{"compound": "InTe(10-10) slab", "space_group": "P63/mmc", "system": "15.0 Å thick layer", "method": "PBE", "work function φ [eV]": 4.60}
{"compound": "B6P(10-11) slab", "space_group": "R-3m", "system": "9.5 Å thick layer", "method": "optB88-vdW", "work function φ [eV]": 5.88}
{"compound": "TaSnS4", "system": "freestanding sheet", "method": "r²SCAN", "work function φ [eV]": 5.54}
{"compound": "HfZr2N3", "space_group": "P-3m1", "system": "(10-10) surface, 8.3 Å film", "method": "vdW-DF-cx", "work function φ [eV]": 3.40}
{"compound": "Zr2Ti2NbN5", "space_group": "Immm", "system": "(010) surface, 6.6 Å film", "method": "PBE", "work function φ [eV]": 2.57}
{"compound": "Ti2Mo2CN(100) slab", "space_group": "I-4m2", "system": "6.3 Å thick layer", "method": "r2SCAN+rVV10", "work function φ [eV]": 4.08}
{"compound": "C54 TiSi2(100) slab", "space_group": "Fddd", "system": "8.4 Å thick layer", "method": "RPBE", "work function φ [eV]": 3.84, "experimental value": "TiSi2 (Fddd): work function 3.95 eV"}
{"compound": "ZrTiP2Cl2", "space_group": "Pmm2", "system": "freestanding sheet, 1L nanosheet", "method": "LDA", "remark": "doubtful", "work function φ [eV]": 5.76}
{"compound": "Cu", "space_group": "Fm-3m", "system": "(311) surface, 8.5 Å film", "method": "LDA", "work function φ [eV]": 4.78, "experimental value": "work function 4.42 eV ((311) face)"}
{"compound": "TiSi", "system": "(100)-oriented film, ca. 11 Å thick, outermost titanium exchanged for hafnium", "method": "PBE", "work function φ [eV]": 3.64}
{"compound": "PdNiGe2", "system": "(100)-oriented film, ~9 Å thick, indexed on the ordered crystal's axes, outermost Ni replaced by Co", "method": "PBEsol", "work function φ [eV]": 4.68}
{"compound": "SrCaPt2Cd(010) slab", "space_group": "Imm2", "system": "5.8 Å thick layer", "method": "PBEsol", "work function φ [eV]": 3.51}
{"compound": "Zr3CN2", "space_group": "P-3m1", "system": "(10-10) surface, 8.5 Å film", "method": "LDA", "work function φ [eV]": 3.91}
{"compound": "Ti2CN(010) slab", "space_group": "Pmmn", "system": "8.5 Å thick layer", "method": "r²SCAN", "work function φ [eV]": 3.38}
{"compound": "Cu3Al2", "space_group": "C2/m", "system": "(001) surface, 5.2 Å film", "method": "r²SCAN", "work function φ [eV]": 4.56}
{"compound": "SrCuNiAs2(100) slab", "space_group": "I-4m2", "system": "6.2 Å thick layer", "method": "PBE", "work function φ [eV]": 3.77}
{"compound": "TiTaSiGe(100) slab", "space_group": "Pmn21", "system": "5.2 Å thick layer", "method": "PBE", "work function φ [eV]": 4.40}
{"compound": "TiTaSi4(110) slab", "space_group": "F222", "system": "4.1 Å thick layer", "method": "r²SCAN", "work function φ [eV]": 4.04}
{"compound": "MnAlGe", "system": "(100)-oriented film, ca. 10 Å thick, outermost manganese exchanged for iron", "method": "r²SCAN", "work function φ [eV]": 4.53}
{"compound": "ordered Mg0.25Cd0.75O(010) slab", "space_group": "Amm2", "system": "4.3 Å thick layer", "method": "r2SCAN+D3(BJ)", "work function φ [eV]": 5.42}
{"compound": "CaF2-type AuIn2(110) slab", "system": "11.8 Å thick layer", "method": "r²SCAN", "work function φ [eV]": 4.36}
{"compound": "HfTa2Mo2C5(110) slab", "space_group": "C2/m", "system": "5.9 Å thick layer", "method": "PBE", "work function φ [eV]": 3.87}
{"compound": "SrAs(10-10) slab", "space_group": "P-62m", "system": "7.1 Å thick layer", "method": "PBE", "work function φ [eV]": 2.27}
{"compound": "MnP-type PdSi", "space_group": "Pnma", "system": "(100) surface, 5.6 Å film", "method": "PBE", "work function φ [eV]": 4.93}